Q: What does rVV10 give for LiCu3TiS4 in P-43m?
A: The theoretical least direct gap is 1.85 eV.

Q: What does rev-vdW-DF2 give for B4 Cr3 in Immm, #71?
A: The formation energy is -0.46 eV per atom.
Measurements on B4 Cr3 (Immm) find a formation enthalpy of -281.2 kJ/mol (orthorhombic, 298 K).

Task: estimate the RPBE result for perovskite dysprosium orthoferrite (remark: 4f levels left out).
Answer: theoretical least direct gap 0.75 eV
Experiment gives DyFeO3 (Pnma) a band gap of 2.1 eV (nanostructure).

Q: What does BLYP give for elpasolite cesium silver bismuth chloride?
A: The bulk modulus is 19 GPa.

Task: estimate the revPBE+D3 result for full-Heusler Co2FeSi.
Answer: lattice constant a 5.545 Å
Measurements on it find a = 5.636 Å.

Task: estimate the revPBE+D3 result for ZnBr2 (zinc bromide) in I41/acd, #142.
Answer: volume 28.2 Å³ per atom
Experiment gives ZnBr2 (I41/acd) a volume of 29.42 Å³/atom (diffraction).

Q: What does PBE0 give for B2 nickel monoaluminide in Pm-3m, #221?
A: The isotropic shear modulus is 89.5 GPa, the isotropic Young's modulus is 229 GPa, the isotropic Poisson's ratio is 0.279, the elastic constant C11 is 249 GPa, the elastic constant C12 is 134 GPa and the elastic constant C13 is 134 GPa.
Measurements on it find a shear modulus of 71.5 GPa (polycrystal, 295 K), a Young's modulus of 206 GPa (B2), a Poisson's ratio of 0.31 (CsCl type (B2)), a C11 of 204.6 GPa (single crystal) and a C12 of 137 GPa.

Task: estimate the r2SCAN result for Ca2N (dicalcium nitride) in R-3m, #166.
Answer: bulk modulus 37 GPa
Experiment gives it a bulk modulus of 45 GPa (synchrotron powder XRD in a diamond-anvil cell at room temperature).

Q: What does r²SCAN+D4 give for A15 Mo3Ga?
A: The formation energy is -0.20 eV per atom.
As measured, Mo3Ga (Pm-3n) has a formation enthalpy of -66.4 kJ/mol (powder, high-temperature direct synthesis calorimetry).

Task: estimate the r2SCAN result for V6O13 (hexavanadium tridecaoxide) in C2/m, #12.
Answer: cohesive energy 5.99 eV per atom

Q: What does r2SCAN give for cubic perovskite strontium germanate?
A: The volume is 11.0 Å³ per atom.
In experiments on SrGeO3 (C2/c), the volume is 15.91 Å³/atom (293 K, diffraction).

Q: What does r²SCAN0 give for B3 N1 O10 Pb3 in Pnma, #62?
A: The formation energy is -1.73 eV per atom.

Q: What does PBE+D3 give for Ag1 Ti2 in I4/mmm, #139?
A: The lattice constant a is 2.887 Å and the lattice constant c is 11.888 Å.
Experimentally, it has a = 2.95 Å (MoSi2 type (C11b)).

Task: estimate the HSE06 result for cubic Laves phase lanthanum dialuminide in Fd-3m, #227.
Answer: formation energy -0.57 eV per atom
In the lab, it shows a formation enthalpy of -150.7 kJ/mol.

Task: estimate the r²SCANh result for HgF2 in Fm-3m.
Answer: lattice constant a 5.530 Å
In experiments on it, a = 5.54 Å (fluorite type).

Q: What does PBE+D3 give for rock-salt tin telluride?
A: The TO phonon at Γ is 35.4 cm⁻¹.
As measured, it has a zone-centre TO phonon of 3.2 meV (rock salt, 4 K).